Formula	Space group	System	Theory	Remark	Result	expt.
C3NbTa2(105)	No. 71	-	r²SCAN	-	work function 3.67 eV	-
CuKPdS5	No. 11	-	HSE	-	theoretical band gap 1.94 eV	-
UFeGa5	P4/mmm	(001) surface	r²SCAN	-	surface energy 1.37 J/m²	-
AgMg8O32P8Sr3	No. 2	-	PBE0	the magnetic order is undecided	largest atomic moment 0.61 μB; magnetisation 0.02 T	-
thortveitite-type In2O7Si2(110)	-	-	PET-MAD, on structures that it relaxed and DFT didn't	on (110), O next to In, H to O	barrier to splitting adsorbed H2O by a learned potential, which relaxed the structures 0.46 eV; transition-state energy for splitting H2O by a learned potential, which relaxed the structures -0.75 eV; energy of H2O's fragments side by side by a learned potential, which relaxed the structures -0.75 eV	-
Nb5SiB2	I4/mcm	(112) surface	r²SCAN	-	surface energy 3.05 J/m²	-
orthorhombic N2SiZn	-	-	a hybrid's calculation of manganese's light (HSE06 ΔSCF on r²SCAN+U's structure, scaled to measurement)	-	energy of Mn²⁺'s emission 2.053 eV	-
alpha-GaGeTe	-	-	optB86b-vdW	-	volume 28.1 Å³ per atom	-
AsGaInP	No. 160	-	r²SCAN	-	formation energy -0.36 eV per atom	-
SbSe2	No. 12	-	r²SCAN+rVV10	-	formation energy -0.22 eV per atom	-
CdSe3Zn2	No. 9	Ge replacing Se (Ge_Se)	the study of a defect (r²SCAN+rVV10, against HSE06's band edges, with one trapped carrier's self-interaction removed)	-	defect's formation energy in mid-gap, under the growth that favours it 2.32 eV; defect's formation energy in mid-gap on its cheapest site, under the growth that favours it 2.23 eV	-
CaCu2O3	No. 59	-	r²SCAN+rVV10	-	largest atomic moment 0.51 μB; magnetisation 0.00 T; lead of parallel spins over the best other order -102 meV per magnetic atom	ordered moment = 0.2 μB (orthorhombic pseudo-ladder, single crystal, for Cu, neutron diffraction)
AgBiCl2S	No. 63	-	optB86b-vdW	-	volume 23.9 Å³ per atom	volume = 24.02 Å³/atom (diffraction)
LaFeTeO6	P-31c	-	r²SCAN	-	density 5.68 g/cm³; energy above competing phases -22 meV/atom; cohesive energy 5.21 eV/atom	-
Ni2Si2Zr	No. 139	S interstitial (S_i)	r²SCAN	-	binding energy of one added S atom -3.02 eV; volume that one added S atom takes up 19.4 Å³; change of the cell's net moment with one S atom added 0.00 μB	-
CO2	P42/mnm	-	r²SCAN+rVV10	-	volume 13.5 Å³ per atom	CO2 (Pa-3): volume = 14.82 Å³/atom (150 K, diffraction)
Al40O96SbSc23	No. 21	-	r²SCAN	-	formation energy -3.44 eV per atom	-
KLaNaNbO5	No. 129	-	r²SCAN	-	theoretical band gap 4.05 eV	-
Tl2GeO3	Cmc21	-	r²SCAN+rVV10	-	net magnetic moment 0.00 μB per atom	-
La2Pt3GaSi4	P-4m2	(112) surface	r²SCAN	-	surface energy 1.23 J/m²	-
As2FeO6	No. 162	-	r²SCAN	-	volume 10.1 Å³ per atom	-
orthorhombic CaO3Ti	-	-	derived from HSE06, and from the study of self-trapping (r²SCAN, with the carrier's self-interaction removed), with any spin-orbit correction	-	theoretical band gap, with any spin-orbit shift, less the depth of the self-trapped hole's level 2.55 eV	-
CuLi2Mg2(11-20)	No. 166	-	DFT-LDA	-	surface energy 0.93 J/m²	-
Ce4Pd3Bi8	P-4m2	-	r²SCAN+rVV10	-	largest atomic moment 0.95 μB; magnetisation 0.00 T; size of the spin polarisation at Fermi level 0.00 %; lead of parallel spins over the best other order -15 meV per magnetic atom	-
scheelite-type BaMoO4	No. 88	-	r²SCAN	-	electronic permittivity by r2SCAN 3.38	-
ScPd5Ge	P4/mmm	(112) surface	r²SCAN	on (112), S next to Pd, H to Pd and Sc	energy of H2S's fragments side by side in r2SCAN -1.60 eV	-
As2Co2La	No. 139	-	r²SCAN	-	elongation of the equilibrium shape 1; flatness of the equilibrium shape 1.57; mean surface energy of the equilibrium shape 0.86 J/m²; formation energy of a 5 nm particle -0.628 eV per atom; sphericity of the equilibrium shape 0.85	-
CuGa3Pr2	No. 156	-	r²SCAN	-	formation energy -0.63 eV per atom	-
Ba3F12Sc2	No. 127	-	HSE	-	theoretical least direct gap 8.61 eV	-
Ba3La4O9	No. 146	-	r²SCAN	-	flatness of the equilibrium shape 1.04	-
Cu2InAlSe2S2	P1	-	r²SCANh	-	theoretical band gap 1.64 eV	-
CoO8W2Y	No. 7	-	r²SCAN+U	-	volume 11.9 Å³ per atom	-